First-principles data

| formula | symmetry | case | functional | remark | result | observed |
|---|---|---|---|---|---|---|
| In2Ga2P3As | Cmm2 | - | MACE-MPA-0 (machine-learned potential) | - | bulk modulus 70 GPa | - |
| Ni2GeSi | Pmm2 | - | DFT-LDA | - | density of states within about 0.2 eV of the Fermi level 0.291 states/eV per atom; mean Fermi velocity 6.051 10⁵ m/s; shear modulus (Hill average) 47.74 GPa; Young's modulus (Hill average) 131.8 GPa; Poisson's ratio (Hill average) 0.381; longitudinal speed of sound in a polycrystal 5.652 km/s | - |
| MgZnO2 | - | (010) slab, ~11 Å thick ({10-10} of the parent hexagonal lattice), outermost Mg replaced by Sn | MS2 | - | electron affinity 3.5 eV | - |
| WS2 (tungsten(IV) sulfide) | P63/mmc | - | HSE06@PBE | - | calculated band gap 1.3 eV | band gap = 1.35 eV (indirect) |
| TaW | Cmmm | (010) surface, 13.9 Å thick | DFT (PBE) | - | work function 4.8 eV | - |
| TaNb2V2N5 | P3m1 | - | DFT (PBEsol) | doubtful: the average over energy may be far from the value at the Fermi level itself, and can even change the other way | density of states within about 0.4 eV of the Fermi level 0.160 states/eV per atom | - |
| Sr2MgB2S6 | C2/m | - | DFT (PBE) | - | calculated smallest direct gap 1.671 eV | - |
| CsCNS | Pnma | (100) surface, 4.1 Å film | r2SCAN meta-GGA | - | mean distance to the nearest neighbour 1.770 Å; distance between the film's outermost nuclei 3.856 Å; shortest distance between two atoms 1.185 Å | - |
| RuCoPd2Si8 | P2/m | - | DFT-LDA | - | lattice constant a 6.866 Å; lattice constant b 3.866 Å; lattice constant c 6.919 Å | - |
| Ta2NbC3 | I4/mmm | - | revPBE | - | density of states within about 0.4 eV of the Fermi level 0.307 states/eV per atom | - |
| CsCuO | Cmcm | - | MACE-MPA-0+D3(BJ) (machine-learned potential) | - | volume 25 Å³/atom | volume = 25.60 Å³/atom (diffraction) |
| RuO2 | P42/mnm | (100) surface, 8.9 Å film | DFT (PBE) | - | density of states within about 0.2 eV of the Fermi level 0.594 states/eV per atom | - |
| Ga2AlAs3 | Imm2 | (010) surface, 12.2 Å film | PBEsol+D3(BJ) | doubtful: it includes the strain energy of another functional's geometry | surface energy 0.9 J/m2 | - |
| Li2O | Fm-3m | (111) surface, 7.9 Å film | r2SCAN meta-GGA | - | electron affinity 0.7 eV | - |
| TiVW2N2 | Imm2 | (100) surface, 4.2 Å film | DFT (PBE) | - | mean distance to the nearest neighbour 2.088 Å; distance between the film's outermost nuclei 2.806 Å; shortest distance between two atoms 2.057 Å | - |
| CuGaBr4 | P2/m | freestanding sheet, 2 ML | PBE+D3(BJ) | - | calculated smallest direct gap 0.407 eV | - |
| Al3P2As | P3m1 | - | DFT (PBEsol) | - | calculated widest gap near the Fermi level 1.219 eV; calculated gap between filled and empty levels 1.219 eV | - |
| stishovite (SiO2) | P42/mnm | - | HSE06 hybrid DFT | - | calculated widest gap near the Fermi level 7.794 eV; calculated gap between filled and empty levels 7.794 eV | optical gap = 8.75 eV (single crystal, 290 K, optical absorption threshold) |
| Si4Ge3C | P-43m | - | DFT-LDA | - | volume 18 Å³/atom | - |
| Sc2In4AlGaN8 | Amm2 | - | r2SCAN meta-GGA | doubtful: it includes the strain energy of another functional's geometry | formation energy -0.6 eV/atom | - |
| W2S3Te | Pmn21 | freestanding sheet, 4 ML | DFT (PBE) | doubtful | work function 5.7 eV | - |
| HfSnSe4 | P2/m | - | RPBE | - | density of states within about 0.2 eV of the Fermi level 0.209 states/eV per atom | - |
| Cd4SSeTe2 | R3m | neutral Cd_i, 32-atom host supercell, chemical potentials taken from the elemental phases | PET-OMat-S (machine-learned potential) | - | formation energy 1.5 eV | - |
| Ba2HfZrO6 | P4/mmm | Sr_Ba, on 1 of 6 sublattice sites | PW91 | doubtful: it includes the strain energy of another functional's geometry | substitution energy 0.2 eV | - |
| CdZnSeTe | R3m | (11-20) surface, 6.6 Å thick | DFT (PBE) | - | electron affinity 3.9 eV | - |
| TaHfSe4 | P-6m2 | - | PBE+D3(BJ) | - | density of states within about 0.4 eV of the Fermi level 0.463 states/eV per atom | - |
| SiC (carborundum) | R-3m | (11-20) surface, 10.8 Å thick | non-SCC DFTB (tight binding) | - | surface energy 2.3 J/m2 | SiC (hexagonal, P63mc): mean surface energy = 3 J/m² |
| Li4Co3OF8 | Cm | Mn_Co (site 2 of 3), on 1 of 9 sublattice sites | DFT (PBEsol) | - | substitution energy -1.5 eV | - |
| Pb2Si3Ge5 | Cm | - | rSCAN | doubtful: it includes the strain energy of another functional's geometry | formation energy 0.2 eV/atom | - |
| ZrTiSi2 | Pmc21 | (010) surface, 5.1 Å film | PW91 | - | calculated band gap 0.0 eV | - |
| Nb4C3N2 | C2/m | - | DFT (PBEsol) | - | volume 12 Å³/atom | - |
| B2 MgAg | Pm-3m | (110) surface, 7.0 Å film | DFT (PBEsol) | - | density of states within about 0.2 eV of the Fermi level 0.461 states/eV per atom | - |